Calculated properties

When N substituting for S in famatinite Cu3SbS4 (I-42m) (12.5% N) is calculated with DFT-r2SCAN, the lattice parameter a is 5.263 Å, the length of lattice vector c is 10.54 Å, the average of the 4 shortest interatomic distances from the doping site is 1.974 Å and the change in cell volume per atom is -5.721 %.

When zirconium substituting for magnesium (Zr_Mg) in MgC₂ (P4₂/mnm, No. 136) (1/16 substitution) is calculated with DFT-HSE06, the lattice parameter a is 3.936 Å, the length of lattice vector c is 4.923 Å, the average of the 2 shortest interatomic distances from the doping site is 2.260 Å and the change in cell volume per atom is -0.097 %.

Experimentally, Al4CO4 (Cmc21) has a = 5.76, b = 8.537, c = 9.121 Å (diffraction, on the paper's own axes). We ran DFT-r2SCAN on Al₄CO₄ (Cmc2₁, No. 36) and found that its lattice parameter a is 5.735 Å, its unit-cell parameter b is 8.533 Å, its length of lattice vector c is 9.090 Å, its density is 2.746 g/cc, its mean nearest-neighbour distance is 1.799 Å and its minimum distance between any two atoms is 1.748 Å.

When Ir substituting for Cu in stannite Cu2ZnGeS4 (I-42m) (1 in 8) is calculated with DFT-r2SCAN, the lattice parameter a is 5.298 Å, the length of lattice vector c is 10.64 Å, the average of the 4 shortest interatomic distances from the doping site is 2.290 Å and the change in cell volume per atom is 0.778 %.

We ran DFT-PBEsol on lanthanum substituting for tantalum (La_Ta) in M'-type TaGdO₄ (1/4 substitution) and found that its lattice parameter a is 5.262 Å, its unit-cell parameter b is 5.450 Å, its length of lattice vector c is 5.399 Å, its average of the 6 shortest interatomic distances from the doping site is 2.366 Å and its change in cell volume per atom is 3.359 %.

We ran DFT-r2SCAN on gold substituting for platinum (Au_Pt) (site 2 of 5) in Pt₅Ti₅Ge₃Si₂ (R3m, No. 160) (doped with 20% gold) and found that its lattice parameter a is 4.194 Å, its length of lattice vector c is 51.70 Å, its average of the 8 shortest interatomic distances from the doping site is 2.610 Å and its change in cell volume per atom is 1.495 %.

We ran DFT-r2SCAN on CaBSi (P6̄m2, No. 187) and found that its lattice parameter a is 3.550 Å and its length of lattice vector c is 4.362 Å.

When AlIn₂As₃ (P1, No. 1) is calculated with DFT-r2SCAN, the lattice parameter a is 4.211 Å, the unit-cell parameter b is 8.430 Å and the length of lattice vector c is 9.432 Å.

When carbon substituting for nitrogen (C_N) in AlGa₃N₃P (R3m, No. 160) (1/12 substitution) is calculated with DFT-r2SCAN, the lattice parameter a is 6.689 Å, the length of lattice vector c is 8.275 Å, the average of the 4 shortest interatomic distances from the doping site is 2.048 Å and the change in cell volume per atom is 0.609 %.

When Pt substituting for Ir in NaPbIrH6 (F-43m) (1 in 4) is calculated with DFT-r2SCAN (remark: doubtful), the lattice parameter a is 7.486 Å and the change in cell volume per atom is 2.212 %.

When antimony substituting for molybdenum (Sb_Mo) (site 3 of 4) in Mo₄TaSe₁₀ (P1, No. 1) (1/8 substitution) is calculated with rVV10, the lattice parameter a is 5.974 Å, the unit-cell parameter b is 6.777 Å, the length of lattice vector c is 9.154 Å, the average of the 6 shortest interatomic distances from the doping site is 2.781 Å and the change in cell volume per atom is 3.899 %.

When Tl₂KF₇ (Cmmm, No. 65) is calculated with DFT-HSE06, the lattice parameter a is 6.900 Å, the unit-cell parameter b is 11.20 Å, the length of lattice vector c is 4.319 Å, the density is 5.778 g/cc, the mean nearest-neighbour distance is 2.273 Å and the avg. distance from Tl to its 7 NNs is 2.210 Å.

We ran DFT-r2SCAN on Lu3TlC (Pm-3m) and found that its lattice parameter a is 4.750 Å.

When TaLa₆O₁₂ (R3̄, No. 148) is calculated with DFT-r2SCAN, the lattice parameter a is 10.33 Å and the length of lattice vector c is 9.917 Å.

We ran r2SCAN+D3(BJ) on P substituting for S in SnPt2SSe5 (P3m1) (1 in 4) and found that its lattice parameter a is 3.739 Å, its length of lattice vector c is 16.31 Å, its average of the 3 shortest interatomic distances from the doping site is 2.418 Å and its change in cell volume per atom is -1.798 %.

We ran DFT-r2SCAN on Hg substituting for Ga in InGa4Sb5 (I-4) (1 in 12) and found that its lattice parameter a is 9.884 Å, its length of lattice vector c is 6.203 Å, its average of the 4 shortest interatomic distances from the doping site is 2.771 Å and its change in cell volume per atom is 0.999 %.

We ran DFT-HSE06 on bismuth substituting for tellurium (Bi_Te) in BaH₂TeO₂F₄ (Pmn2₁, No. 31) (1/4 substitution) and found that its lattice parameter a is 8.384 Å, its unit-cell parameter b is 7.082 Å, its length of lattice vector c is 4.754 Å, its average of the 5 shortest interatomic distances from the doping site is 2.159 Å and its change in cell volume per atom is 0.473 %.

We ran DFT-r2SCAN on silicon substituting for arsenic (Si_As) (site 3 of 4) in Ga₃In₃P₂As₄ (P1, No. 1) (1/8 substitution) and found that its lattice parameter a is 4.043 Å, its unit-cell parameter b is 7.182 Å, its length of lattice vector c is 10.92 Å, its average of the 4 shortest interatomic distances from the doping site is 2.506 Å and its change in cell volume per atom is -0.506 %.

When gallium substituting for germanium (Ga_Ge) (site 4 of 7) in Ge₁₃C (I4̄m2, No. 119) (1/26 substitution) is calculated with DFT-r2SCAN, the lattice parameter a is 3.891 Å, the length of lattice vector c is 39.02 Å, the average of the 4 shortest interatomic distances from the doping site is 2.423 Å and the change in cell volume per atom is -0.044 %.

We ran DFT-r2SCAN on tin substituting for aluminum (Sn_Al) (site 1 of 5) in Al₅InP₄Sb₂ (P3m1, No. 156) (1/15 substitution) and found that its lattice parameter a is 4.097 Å, its length of lattice vector c is 20.12 Å, its average of the 4 shortest interatomic distances from the doping site is 2.662 Å and its change in cell volume per atom is 1.502 %.

We ran DFT-r2SCAN on silicon substituting for nitrogen (Si_N) (next to 3 In and 3 Sc) in In₂Sc₂YN₅ (R3m, No. 160) (doped with 20% silicon) and found that its lattice parameter a is 3.316 Å, its length of lattice vector c is 44.42 Å, its average of the 6 shortest interatomic distances from the doping site is 2.844 Å and its change in cell volume per atom is 12.12 %.

We ran DFT-r2SCAN on NbTiO₄ (I4₁md, No. 109) and found that its lattice parameter a is 6.679 Å, its length of lattice vector c is 6.002 Å, its density is 5.080 g/cc, its mean nearest-neighbour distance is 1.988 Å and its minimum distance between any two atoms is 1.984 Å.

We ran DFT-PBEsol on copper substituting for palladium (Cu_Pd) in InPd₃ (Pm3̄m, No. 221) (1/24 substitution) and found that its lattice parameter a is 3.963 Å, its average of the 12 shortest interatomic distances from the doping site is 2.773 Å and its change in cell volume per atom is -0.495 %.

When CdRb₄P₂ (R3̄m, No. 166) is calculated with DFT-r2SCAN, the lattice parameter a is 5.957 Å, the length of lattice vector c is 27.76 Å, the density is 3.014 g/cc, the mean nearest-neighbour distance is 3.007 Å and the avg. distance from Rb to its 9 NNs is 3.781 Å.

We ran DFT-r2SCAN on indium substituting for aluminum (In_Al) (6-fold site) in Al₃Pt₂ (P3̄m1, No. 164) (1/27 substitution) and found that its lattice parameter a is 4.234 Å, its length of lattice vector c is 5.189 Å, its average of the 6 shortest interatomic distances from the doping site is 2.684 Å and its change in cell volume per atom is 1.190 %.

We ran DFT-r2SCAN on platinum substituting for copper (Pt_Cu) in stannite-type HgCu₂SiTe₄ (1/8 substitution) and found that its lattice parameter a is 6.140 Å, its length of lattice vector c is 11.94 Å, its average of the 4 shortest interatomic distances from the doping site is 2.603 Å and its change in cell volume per atom is 0.408 %.

We ran DFT-r2SCAN on sulfur substituting for phosphorus (S_P) in GaInPSb (P3m1, No. 156) (1/9 substitution) and found that its lattice parameter a is 4.275 Å, its length of lattice vector c is 6.957 Å, its average of the 4 shortest interatomic distances from the doping site is 2.630 Å and its change in cell volume per atom is 1.150 %.

We ran DFT-HSE06 on CaHfV2O8 (I-4m2) and found that its lattice parameter a is 6.980 Å, its length of lattice vector c is 6.105 Å, its density is 5.007 g/cc, its mean nearest-neighbour distance is 1.788 Å and its minimum distance between any two atoms is 1.696 Å.

When Fe substituting for Ni (site 2 of 2) in RhNi4Cu15 (P4/mmm) (25% Fe) is calculated with DFT-r2SCAN, the lattice parameter a is 3.572 Å, the length of lattice vector c is 17.98 Å, the average of the 12 shortest interatomic distances from the doping site is 2.550 Å and the change in cell volume per atom is 1.198 %.

When In₂CuAuTe₄ (I4̄, No. 82) is calculated with DFT-r2SCAN, the lattice parameter a is 6.328 Å and the length of lattice vector c is 12.69 Å.

When ReNbS₂Te₂ (Imm2, No. 44) is calculated with DFT-r2SCAN, the lattice parameter a is 7.064 Å, the unit-cell parameter b is 7.620 Å and the length of lattice vector c is 10.36 Å.

When S substituting for Sb in In7As5Sb2 (C2/m) (1 in 4) is calculated with DFT-PBEsol, the lattice parameter a is 6.984 Å, the unit-cell parameter b is 28.64 Å, the length of lattice vector c is 4.023 Å, the average of the 6 shortest interatomic distances from the doping site is 2.814 Å and the change in cell volume per atom is -1.760 %.